Computed values

Task: estimate the PBEsol result for ZnGaPS (R3m).
Answer: calculated largest spacing between adjacent energy levels near the Fermi level 1.760 eV and calculated energy gap between occupied and unoccupied states 1.760 eV

Task: estimate the r2SCAN result for Zr2N2ClBr (R3m) (remark: doubtful: it includes the strain energy of another functional's geometry).
Answer: formation energy -2.07 eV per atom

Task: estimate the PBEsol result for the neutral N vacancy (V_N) (site 2 of 2) in Nb4CN3 (No. 42) (24 atoms per supercell).
Answer: average outward displacement of the defect's nearest neighbors 0.029 angstrom and maximum host-atom displacement Δr_max 0.029 angstrom

Task: estimate the HSE03 result for In2GaAlSb2As2 (Pmm2) (remark: doubtful: it includes the strain energy of another functional's geometry).
Answer: mixing energy relative to In2GaAlSb4 and In2GaAlAs4 in the Pmm2 structure 28.84 meV atom⁻¹

Task: estimate the RPBE result for the (010) surface of CdCoF4 (Cmmm) (3.5 Å film).
Answer: maximum atom-resolved spin moment 2.737 μB

Task: estimate the PBEsol result for a (010) slab of GaBO2S (No. 46) (18.0 Å thick).
Answer: average nearest-neighbour interatomic distance 1.660 angstrom, slab thickness between the outermost nuclei 16.71 angstrom and smallest interatomic separation 1.360 angstrom

Q: What does RPBE give for a (001) slab of Cu2NiSn (No. 63) (4.3 Å thick)?
A: The workfunction is 4.29 eV.

Q: What does r2SCAN give for the neutral B interstitial (B_i) in RuNi (No. 166) (32 atoms per supercell)?
A: The electronic density of states near the Fermi level (within about 0.4 eV) is 1.246 states/eV per atom.

Task: estimate the r²SCAN+D3(BJ) result for a P atom occupying a S lattice site (P_S) (site 4 of 7) in W2Mo2S7Se (No. 156) (4.76% P substitution).
Answer: lattice parameter a 3.193 angstrom, c-axis length 24.60 angstrom, average of the 3 shortest interatomic distances from the doping site 2.402 angstrom and ΔV_atom/V_atom -0.599 %

Task: estimate the PBEsol result for a nanosheet of In4Te2SeS.
Answer: VBM depth below vacuum 5.64 eV

Task: estimate the PBEsol result for an In atom occupying a Zn lattice site (In_Zn) in a sheet of zinc thiogallate (ZnGa2S4) (1 of 4 replaced).
Answer: lattice parameter a 3.707 angstrom, vertical distance between the top and bottom atoms 8.971 angstrom, average of the 6 shortest interatomic distances from the doping site 2.589 angstrom and change in the in-plane area per atom 2.836 %

Task: estimate the PBE result for a (110) slab of zinc telluride (ZnTe) (No. 216) (6.6 Å thick).
Answer: average nearest-neighbour interatomic distance 2.627 angstrom, slab thickness between the outermost nuclei 4.698 angstrom and smallest interatomic separation 2.612 angstrom

Task: estimate the r2SCAN result for a (110) slab of Ti2HgSn (No. 47) (7.3 Å thick) (remark: doubtful: it includes the strain energy of another functional's geometry).
Answer: surface formation energy 1.14 J m⁻²

Task: estimate the PW91 result for a Cl atom occupying a N lattice site (Cl_N) in rock-salt titanium mononitride (No. 225) (1 of 16 replaced).
Answer: electronic density of states near the Fermi level (within about 0.4 eV) 0.408 states/eV per atom

Q: What does rev-vdW-DF2 give for Te substituting for As in pyrite-type SiAs2 (Pa-3) (1 in 16) (remark: doubtful: it includes the strain energy of another functional's geometry)?
A: The energy of substitution is 0.59 eV.

Q: What does rev-vdW-DF2 give for a nanosheet of HfSSe (No. 11) (thickness 1 layer)?
A: The CBM depth below vacuum is 5.17 eV.

Q: What does PBEsol give for a (001) slab of rock-salt indium(III) phosphide (No. 225) (5.5 Å thick)?
A: The electronic density of states near the Fermi level (within about 0.2 eV) is 0.651 states/eV per atom.

Q: What does PET-OMat-S (machine-learned potential) give for FeNi3O4 (Pm-3m) (remark: not the ground state)?
A: The bulk modulus K is 186 GPa.

Q: What does r2SCAN give for the neutral O vacancy (V_O) (4-fold site) in SnSiO4 (No. 65) (24 atoms per supercell)?
A: The average outward displacement of the defect's nearest neighbors is -0.207 angstrom and the maximum host-atom displacement Δr_max is 0.810 angstrom.

Task: estimate the SevenNet-0 (machine-learned potential) result for neutral antisite Te on the Ga sublattice (Te_Ga) in Ge2SbGaTe5 (No. 156) (36-atom simulation cell, with respect to the elemental phases) (remark: doubtful: it includes the strain energy of another functional's geometry).
Answer: ΔEf 0.86 eV

Q: What does PBE+D3(BJ) give for the neutral Se vacancy (V_Se) (next to 3 W) in NbWSe2S2 (No. 156) (24 atoms per supercell)?
A: The electronic density of states near the Fermi level (within about 0.4 eV) is 0.442 states/eV per atom.

Q: What does PBEsol give for ditungsten boride (W2B) (No. 140) (-2% biaxial strain in the (001) plane)?
A: The electronic density of states near the Fermi level (within about 0.4 eV) is 0.537 states/eV per atom.

Task: estimate the LDA result for Bi substituting for Sn (site 3 of 3) in HfSn3S8 (Cm) (1 in 6) (remark: doubtful: it includes the strain energy of another functional's geometry).
Answer: energy of substitution 1.34 eV

In the lab, BeCl2 (Ibam) shows a volume of 22.58 Å³/atom (diffraction).
Task: estimate the rev-vdW-DF2 result for SiS2-type beryllium chloride.
Answer: cell volume per atom 21.6 Å3/atom

Q: What does PBE give for a (001) slab of rock-salt yttrium monoxide (12.1 Å thick)?
A: The electronic density of states near the Fermi level (within about 0.2 eV) is 0.442 states/eV per atom.

Task: estimate the LDA result for a (110) film of GeSe2 (about 7 Å thick).
Answer: workfunction 4.81 eV

Q: What does r2SCAN give for MnV3Al2B4 (No. 8)?
A: The cell volume per atom is 9.8 Å3/atom.

Experiment gives the (110) surface of CdTe (F-43m) an ionisation energy of 5.78 eV ((110) face, photothreshold).
Task: estimate the PW91 result for a (110) slab of zinc-blende cadmium telluride (9.3 Å thick).
Answer: VBM depth below vacuum 5.33 eV

Task: estimate the PBE result for a neutral O vacancy in WO3 (Pm-3m) (32-atom cell) (remark: doubtful: the moment doesn't fit the electron count, so bands are partly filled on this k-mesh).
Answer: cell spin magnetic moment 0.654 μB and maximum atom-resolved spin moment 0.144 μB

Task: estimate the PBEsol result for a (001) slab of W3Mo2Si10 (No. 69) (11.3 Å thick).
Answer: surface formation energy 2.41 J m⁻²

Task: estimate the MACE-MPA-0 (machine-learned potential) result for a Sb atom occupying a C lattice site (Sb_C) in SnCSi6 (No. 160) (1 of 4 replaced).
Answer: energy of substitution -0.92 eV

Task: estimate the LDA result for Ga4Al3InSb8 (R3m).
Answer: formation energy -0.12 eV per atom